Simulation summary

| formula | space group | system | functional | remark | result | expt. |
|---|---|---|---|---|---|---|
| TiSc2GeO7 | No. 8 | - | GGA-PBEsol | doubtful: the cell and its end members may not have kept one structure | Sc2Ge2O7–Sc2Ti2O7 mixing energy (C2/m endmembers as reference) -6.717 meV per atom | - |
| SrTe3 | No. 127 | - | PET-OMat-S (machine-learned potential) | - | B0 35 GPa | - |
| Pb6S2Se3Te | No. 10 | - | GGA-PBEsol | without LO-TO splitting | top zone-centre optical mode 205 1/cm | - |
| In2Ag3Pd3Pt3Si | No. 35 | - | PET-OMat-S (machine-learned potential) | - | lowest Γ-point phonon frequency excluding acoustic modes (imaginary reported as negative) 29.14 1/cm | - |
| Hf4N2AsTe | P-6m2 | - | HSE | - | computed band-gap energy 0.00 eV | - |
| GaAl6Sb7 | R3m | - | DFT-LDA | - | computed band-gap energy 0.77 eV | - |
| TaMnIrRh | Pmmm | - | r²SCAN | doubtful: it relaxed to a cell whose proportions differ from the given one's by over 8% | V/N 14.8 Å³/atom | - |
| ZnB2GeO6 | R-3 | - | GGA-PBEsol | - | stiffness matrix element C33 228.6 GPa; stiffness matrix element C44 53.85 GPa; ν_VRH 0.294; speed of sound (longitudinal, polycrystalline) 7.726 km/s; transverse acoustic velocity vT in polycrystalline form 4.173 km/s; Debye temperature from elastic wave velocities 672.7 K | - |
| V5HfC3N3 | No. 156 | - | r²SCAN | - | computed band-gap energy 0.00 eV | - |
| L12 Pt3Ni | Pm-3m | +4.5% shear strain between [110] and [001] | r²SCAN | without LO-TO splitting | top zone-centre optical mode 217 1/cm | - |
| PdPtAl2 | No. 123 | - | HSE | - | V/N 14.3 Å³/atom | - |
| xenotime YPO4 | - | - | r²SCAN | - | V/N 11.9 Å³/atom | volume = 11.87 Å³/atom (diffraction) |
| Mg2CaH6 | No. 123 | +2.4% isotropic strain within the (110) plane | r2SCAN+D3(BJ)-ATM | - | V/N 12.0 Å³/atom | - |
| Al2Se5 | I4/m | -2% uniaxial strain along [100] | GGA-PBEsol | - | lowest Γ-point phonon frequency excluding acoustic modes (imaginary reported as negative) 97.87 1/cm; ε∞ (isotropic average) 10.60; long-wavelength refractive index n∞ averaged over polarisation directions 3.255 | - |
| Cd4Mg2SeS3Te2 | No. 1 | - | GGA-PBEsol | - | crystal density 4.661 g cm⁻³; mean NN distance 2.536 Å; a-axis lattice constant 7.395 Å; cell length b 7.395 Å; cell length c 7.398 Å; mean separation ⟨d⟩ between sulfur and its 4 closest neighbors 2.521 Å | - |
| BeSr2Sb2 | No. 36 | - | HSE | - | formation energy per atom -0.82 eV atom⁻¹ | - |
| ZnScPO | No. 166 | - | GGA-PBEsol | - | directionally averaged hole effective mass (harmonic mean) 0.308 m0; Voigt–Reuss–Hill shear modulus 59.12 GPa; Young's modulus E in the Hill approximation 151.3 GPa; stiffness matrix element C11 190.6 GPa; stiffness matrix element C12 81.99 GPa | - |
| AlNiFeTi | No. 216 | - | PET-OMat-S (machine-learned potential) | without LO-TO splitting | top zone-centre optical mode 330 1/cm | - |
| tetradymite Bi2Te2S | - | -2% uniaxial deformation along [11-20] | r2SCAN+rVV10 | - | strain-induced change in total energy 2.569 meV per atom; uniaxial stress (+ tensile, − compressive) -1.302 GPa | - |
| inverse Heusler CoFe2Si | No. 216 | -0.75% isotropic strain within the (001) plane | HISS | doubtful: the cells may be in different spin or electronic states, so their differences needn't come from the stated change | density of states N(E) averaged over approximately EF ± 0.2 eV 0.120 states/eV per atom; spin polarization near the Fermi level 84.19 %; largest on-site spin moment 3.251 Bohr magnetons; strain-induced change in total energy -72.64 meV per atom; mean biaxial stress (tension positive) 7.505 GPa | - |
| Sr6Te5Se | No. 12 | - | GGA-PBEsol | - | εs 11.7 | - |
| Ti3Si4C7 | No. 160 | - | r²SCAN | without LO-TO splitting | top zone-centre optical mode 869 1/cm | - |
| CdO | No. 176 | - | GGA-PBEsol | - | stiffness matrix element C44 11.09 GPa; ν_VRH 0.425; speed of sound (longitudinal, polycrystalline) 4.248 km/s; transverse acoustic velocity vT in polycrystalline form 1.531 km/s; Debye temperature from elastic wave velocities 191.7 K | CdO (cubic, Fm-3m): Debye temperature = 415 K |
| ZnHgMg2S4 | No. 156 | - | HSE | - | formation energy per atom -1.08 eV atom⁻¹ | - |